Compound & Symmetry & Theory & Result & experiment \\
\hline
La3CuO5 & C2/m, #12 & r2SCAN meta-GGA & theoretical direct gap Eg^dir 2.85 eV & - \\
FePO4 & I-4 & r2SCANh & theoretical direct gap Eg^dir 4.07 eV; density 2.52 g/cm³; decomposition energy ΔEd (compound minus competing phases) 23 meV per atom & FePO4 (α, trigonal, P3121): density = 3.02 g/cm³ \\
GaReI6 & P-1, #2 & r2SCAN+rVV10 & theoretical direct gap Eg^dir 0.89 eV & - \\
V2MoO8 & P2_1/m, #11 & HSE06 hybrid DFT & theoretical direct gap Eg^dir 3.22 eV & - \\
SrCoSb2S5 & P2_1/c, #14 & r2SCAN meta-GGA & theoretical direct gap Eg^dir 1.19 eV & - \\
Mg4(BN2)(CN2)2F & P2_1/m, #11 & HSE06 hybrid DFT & theoretical direct gap Eg^dir 3.89 eV & - \\
KLiMgTe2 & I-4m2, #119 & HSE06 hybrid DFT & theoretical direct gap Eg^dir 3.21 eV & - \\
LaNiInRuO6 & Pc, #7 & r2SCAN+U & theoretical direct gap Eg^dir 0.67 eV & - \\
Be(NO3)2 & I-42d, #122 & HSE06 hybrid DFT & theoretical direct gap Eg^dir 5.87 eV & - \\
V2SiO6 & P4_2/mnm, #136 & HSE06 hybrid DFT & theoretical direct gap Eg^dir 2.77 eV; density 4.64 g/cm³; decomposition energy ΔEd (compound minus competing phases) 83 meV per atom & - \\
copper oxyselenite & Cc, #9 & r2SCAN+U+rVV10 & theoretical direct gap Eg^dir 1.88 eV & Cu2O(SeO3) (P213): optical gap = 2.5 eV (roughly, the onset of charge-transfer excitations, at 15 K, by spectroscopic ellipsometry, on a single crystal) \\
Mg2NF & R-3m, #166 & HSE06 hybrid DFT & theoretical direct gap Eg^dir 2.04 eV & - \\